Q: What does PBE+U give for Ge2 Na1 O6 V1 (C2/c)?
A: The net spin moment is 0.2 μB/atom.

In the lab, unstrained FePt (P4/mmm) shows a net moment of 1.7 μB/atom.
Task: estimate the DFT-LDA result for L10 iron platinum (P4/mmm) (-0.8% (001) biaxial strain).
Answer: net spin moment 1.6 μB/atom

Q: What does rev-vdW-DF2 give for ordered MoS0.8Se1.2 (P-3m1) (lattice parameters set to Sn5S4Se6 values)?
A: The net spin moment is 0.1 μB/atom.

Q: What does DFT (PBEsol) give for O6 Ti3 V1 (R3) (+1.5% [11-20] uniaxial strain)?
A: The net spin moment is 0.1 μB/atom.

Q: What does DFT (PBE) give for PbRuO3Te (Amm2)?
A: The net spin moment is 0.2 μB/atom.

Q: What does DFT-LDA give for Cd1 Cu1 F4 (P4/mmm) (remark: not the ground state)?
A: The net spin moment is 0.0 μB/atom.

Q: What does r2SCAN meta-GGA give for Nb1 O6 Sb1 V1 (P-1)?
A: The net spin moment is 0.1 μB/atom.

Q: What does DFT (PBE) give for B6 Fe20 Sn3 (Fm-3m)?
A: The net spin moment is 1.4 μB/atom.

Q: What does DFT (PBEsol) give for Sr2ZrRuO6 (I4/m) (-4.5% biaxial strain in the (001) plane)?
A: The net spin moment is 0.2 μB/atom.

Q: What does optB86b-vdW give for Ge6 Mn3 Nb3 Y1 (P6mm) (-1.6% (0001) biaxial strain)?
A: The net spin moment is 0.4 μB/atom.

Task: estimate the LDA+U result for Co1 O2 Zn1 (P3m1) ((0001) in-plane biaxial strain of +1.5%, no out-of-plane cell relaxation) (remark: not the ground state).
Answer: net spin moment 0.8 μB/atom

Task: estimate the DFT (PBE) result for Al2 Ca4 Mn2 O11 (P4/mmm) (remark: not the ground state).
Answer: net spin moment 0.3 μB/atom

Q: What does rSCAN give for Al1 Fe1 La2 O6 (R-3)?
A: The net spin moment is 0.5 μB/atom.

Q: What does DFT (PBE) give for Li2Fe2PAs (P4mm) (spins alternating (110) planes)?
A: The net spin moment is 0.0 μB/atom.

Task: estimate the r2SCAN meta-GGA result for Ge6 Mn6 Sc1 (P6/mmm).
Answer: net spin moment 1.0 μB/atom

Measurements on FeCl2 (R-3m) find a saturation moment per atom of 1.467 μB (single crystal, in a saturating field, 4.2 K, saturation magnetisation above the metamagnetic transition).
Task: estimate the r2SCAN+rVV10 result for FeCl2 (R-3m).
Answer: net spin moment 1.3 μB/atom

Experiment gives TiCo2Sn (full Heusler, Fm-3m) at ambient pressure a saturation moment per atom of 0.49 μB.
Task: estimate the DFT (PBEsol) result for L21 TiCo2Sn (at 1.5 GPa).
Answer: net spin moment 0.5 μB/atom

Q: What does r2SCAN meta-GGA give for Mn2 O5 Sc1 (Cmcm)?
A: The net spin moment is 0.9 μB/atom.

As measured, unstrained Co4 Fe5 Ni1 (alloy, Im-3m) has a saturation moment per atom of 2.126 μB (300 K, VSM saturation at room temperature).
Q: What does DFT (PBEsol) give for Co4 Fe5 Ni1 (P4/mmm) (-1% (001) biaxial strain)?
A: The net spin moment is 2.1 μB/atom.

Q: What does DFT (PBE) give for Co8 Ta3 Ti1 (P-4m2)?
A: The net spin moment is 0.2 μB/atom.

Q: What does r2SCAN meta-GGA give for Cr1 F6 K2 Li1 (Fm-3m)?
A: The net spin moment is 0.3 μB/atom.

Q: What does DFT (PBE) give for Co3 Cu3 Sn2 (Pmm2) (+1.2% [100] uniaxial strain)?
A: The net spin moment is 0.3 μB/atom.

Q: What does DFT-LDA give for MoReTe4 (P-6m2)?
A: The net spin moment is 0.0 μB/atom.

Q: What does DFT (PBEsol) give for Au1 O1 Se1 V1 (Pmm2)?
A: The net spin moment is 0.2 μB/atom.

Task: estimate the r2SCAN meta-GGA result for Fe1 O3 Sb1 (R3c) (alternating spin-up and spin-down (0001) planes).
Answer: net spin moment 0.0 μB/atom

Q: What does PBE0 give for Bi2 Fe1 La1 O6 (R3) (at 5 GPa)?
A: The net spin moment is 0.5 μB/atom.

Task: estimate the DFT (PBE) result for Al1 Co3 (Immm).
Answer: net spin moment 1.1 μB/atom

Q: What does r2SCAN meta-GGA give for BiCrO2F2 (C2/c)?
A: The net spin moment is 0.0 μB/atom.

Q: What does r2SCAN meta-GGA give for Hf1 N4 V1 Zr2 (Pmm2) (magnetic ordering: ferromagnetic)?
A: The net spin moment is 0.3 μB/atom.

Q: What does DFT (PBEsol) give for Co1 Mo1 Si4 (Cmmm)?
A: The net spin moment is 0.1 μB/atom.

Task: estimate the PBE+D3(BJ) result for Se2 Te2 V1 Y1 (P-6m2) (remark: not the ground state).
Answer: net spin moment 0.3 μB/atom

Q: What does r2SCAN meta-GGA give for ordered Mg0.5Cd0.5CoO2 (Pm) (remark: not the ground state)?
A: The net spin moment is 0.8 μB/atom.